Relaxed structures from a DFT study of Bi on B's site in BN (F-43m)

They can include metastable forms and reference structures, such as a clean host or a free molecule. Learned potentials proposed many of the starting structures, and made any amorphous part.

A periodic cell (B63BiN64, charge -1, net moment 1 μB), relaxed in DD-RSH-CAM with forces of up to 0.36 eV/Å left:
128
Lattice="-7.2194 0 7.2194 0 7.2194 7.2194 -7.2194 7.2194 0" pbc="T T T"
Bi -7.216 7.222 0.09
N -2.706 2.704 2.7
N -4.515 4.513 2.7
N -6.324 6.324 2.713
N -8.116 8.113 2.712
B -7.223 3.609 3.615
B -3.61 3.609 3.606
B -9.034 5.404 3.632
B -5.418 5.416 3.615
B -10.83 7.216 3.615
B -7.22 7.218 3.619
B -3.61 7.221 3.615
B -9.022 9.02 3.615
B -5.405 9.032 3.632
B -7.217 10.828 3.615
N -4.513 2.706 4.507
N -6.315 4.512 4.511
N -2.707 4.512 4.507
N -8.125 6.314 4.515
N -4.513 6.314 4.511
N -9.926 8.123 4.511
N -6.315 8.123 4.515
N -8.125 9.925 4.511
B -3.607 1.803 5.411
B -5.416 3.611 5.411
B -1.805 3.607 5.411
B -7.219 5.414 5.412
B -3.613 5.414 5.411
B -9.025 7.219 5.412
B -5.415 7.218 5.412
B -7.221 9.023 5.412
B -3.624 9.029 5.405
B -5.41 10.815 5.406
N -6.319 2.71 6.319
N -8.123 4.513 6.313
N -4.514 4.512 6.311
N -9.924 6.316 6.313
N -6.318 6.316 6.316
N -2.712 6.318 6.318
N -11.727 8.119 6.318
N -8.122 8.121 6.316
N -4.516 8.121 6.313
N -9.926 9.925 6.311
N -6.317 9.923 6.313
N -8.12 11.728 6.319
B -7.218 3.612 7.221
B -9.024 5.414 7.221
B -5.414 5.412 7.221
B -10.825 7.22 7.221
B -7.22 7.218 7.22
B -3.615 7.217 7.221
B -9.026 9.025 7.221
B -5.416 9.023 7.221
B -10.83 10.828 7.223
B -7.221 10.824 7.221
B -12.556 9.101 7.273
B -9.104 12.555 7.273
N -8.114 2.713 8.112
N -9.926 4.512 8.118
N -6.314 4.514 8.121
N -11.724 6.324 8.113
N -8.122 6.316 8.118
N -4.516 6.312 8.121
N -9.924 8.124 8.121
N -6.318 8.12 8.118
N -2.716 8.113 8.113
N -8.126 9.923 8.121
N -4.514 9.924 8.118
N -11.677 9.981 8.121
N -9.982 11.675 8.122
N -6.326 11.724 8.112
N -13.235 8.42 8.39
N -8.426 13.236 8.39
B -9.022 3.611 9.017
B -10.826 5.416 9.017
B -7.22 5.412 9.02
B -9.026 7.218 9.02
B -5.414 7.219 9.02
B -10.813 9.035 9.033
B -7.22 9.024 9.02
B -3.614 9.021 9.017
B -12.623 10.844 9.032
B -9.037 10.812 9.032
B -5.418 10.826 9.017
B -10.847 12.621 9.033
B -12.564 7.268 9.082
B -14.39 9.092 9.081
B -7.269 12.564 9.082
B -9.096 14.388 9.082
N -8.124 4.511 9.921
N -9.926 6.314 9.921
N -6.315 6.314 9.919
N -8.125 8.123 9.919
N -4.513 8.122 9.921
N -9.927 9.925 9.93
N -6.316 9.925 9.921
N -11.733 11.73 9.93
N -11.681 8.121 9.979
N -13.536 9.975 9.978
N -8.124 11.681 9.978
N -9.978 13.534 9.979
B -9.025 5.412 10.823
B -7.22 7.218 10.822
B -9.033 9.031 10.819
B -5.414 9.024 10.823
B -10.83 10.828 10.836
B -12.627 12.625 10.819
N -8.121 6.318 11.714
N -9.97 8.119 11.687
N -6.319 8.119 11.714
N -11.731 9.927 11.734
N -8.121 9.968 11.687
N -13.538 11.688 11.687
N -9.928 11.729 11.734
N -11.689 13.537 11.687
B -9.081 7.256 12.559
B -7.258 9.079 12.56
B -9.03 10.841 12.625
B -14.401 12.577 12.559
B -10.816 12.627 12.625
B -12.578 14.4 12.559
N -8.354 8.35 13.26
N -13.305 13.306 13.259
N -9.964 9.962 13.533
N -11.695 11.694 13.533
B -9.07 9.069 14.4
B -10.83 10.828 14.434
B -12.589 12.587 14.4

A periodic cell (B63BiN64, charge -2), relaxed in DD-RSH-CAM with forces of up to 0.26 eV/Å left:
128
Lattice="-7.2194 0 7.2194 0 7.2194 7.2194 -7.2194 7.2194 0" pbc="T T T"
Bi -7.214 7.225 0.174
N -2.701 2.707 2.701
N -4.511 4.517 2.702
N -6.32 6.327 2.728
N -8.112 8.117 2.728
B -5.41 1.81 3.603
B -7.22 3.613 3.622
B -3.606 3.612 3.607
B -9.032 5.407 3.641
B -5.417 5.423 3.623
B -10.826 7.218 3.623
B -7.216 7.222 3.63
B -3.606 7.226 3.623
B -9.016 9.021 3.623
B -5.401 9.037 3.64
B -7.212 10.831 3.622
N -4.509 2.709 4.508
N -6.311 4.514 4.516
N -2.704 4.515 4.507
N -8.122 6.316 4.523
N -4.508 6.316 4.516
N -9.924 8.127 4.516
N -6.31 8.128 4.523
N -8.121 9.93 4.516
B -9.024 3.62 5.41
B -5.413 3.612 5.414
B -10.817 5.414 5.41
B -7.216 5.415 5.414
B -3.607 5.419 5.413
B -9.023 7.222 5.415
B -5.41 7.222 5.414
B -10.825 9.025 5.414
B -7.216 9.028 5.414
B -9.019 10.832 5.414
N -6.313 2.712 6.321
N -8.118 4.516 6.317
N -4.51 4.515 6.312
N -9.921 6.32 6.317
N -6.314 6.319 6.32
N -2.709 6.319 6.321
N -11.724 8.125 6.321
N -8.118 8.125 6.32
N -4.511 8.124 6.317
N -9.922 9.929 6.312
N -6.314 9.928 6.317
N -8.119 11.732 6.321
B -10.826 3.612 7.215
B -7.214 3.614 7.227
B -9.022 5.416 7.224
B -5.408 5.413 7.227
B -10.822 7.225 7.227
B -7.216 7.222 7.224
B -3.61 7.22 7.227
B -9.024 9.03 7.227
B -5.411 9.028 7.224
B -10.826 10.831 7.229
B -7.218 10.83 7.227
B -12.545 9.11 7.282
B -9.107 12.553 7.282
N -8.109 2.722 8.115
N -9.922 4.516 8.118
N -6.309 4.516 8.125
N -11.714 6.329 8.116
N -8.118 6.32 8.12
N -4.512 6.314 8.124
N -9.921 8.13 8.125
N -6.314 8.124 8.12
N -2.718 8.114 8.116
N -8.123 9.927 8.124
N -4.511 9.928 8.118
N -11.666 9.991 8.124
N -9.986 11.672 8.124
N -6.324 11.722 8.115
N -13.201 8.452 8.4
N -8.451 13.211 8.4
B -9.015 3.615 9.015
B -10.821 5.423 9.014
B -7.215 5.414 9.021
B -9.024 7.222 9.021
B -5.408 7.221 9.021
B -10.81 9.041 9.036
B -7.217 9.03 9.021
B -3.611 9.021 9.014
B -12.616 10.847 9.036
B -9.036 10.816 9.036
B -5.417 10.829 9.015
B -10.843 12.622 9.036
B -12.559 7.272 9.075
B -14.386 9.095 9.073
B -7.266 12.568 9.074
B -9.092 14.391 9.075
N -8.119 4.514 9.922
N -9.923 6.318 9.923
N -6.311 6.317 9.92
N -8.121 8.127 9.92
N -4.509 8.126 9.923
N -9.923 9.929 9.938
N -6.313 9.93 9.922
N -11.729 11.734 9.938
N -11.675 8.125 9.989
N -13.532 9.98 9.987
N -8.12 11.683 9.988
N -9.976 13.538 9.988
B -9.022 5.415 10.823
B -7.216 7.222 10.823
B -9.028 9.034 10.829
B -10.826 10.831 10.846
B -12.623 12.63 10.829
N -8.121 6.317 11.703
N -9.965 8.121 11.693
N -6.311 8.127 11.703
N -11.726 9.931 11.742
N -8.115 9.97 11.693
N -13.536 11.693 11.693
N -9.926 11.732 11.742
N -11.687 13.542 11.693
B -7.182 5.376 12.554
B -5.37 7.19 12.554
B -9.062 7.255 12.555
B -10.834 9.03 12.629
B -7.25 9.067 12.555
B -12.627 10.824 12.629
N -8.316 8.319 13.245
N -13.335 13.344 13.245
N -9.95 9.955 13.538
N -11.701 11.708 13.538
B -9.038 9.044 14.41
B -12.614 12.62 14.41
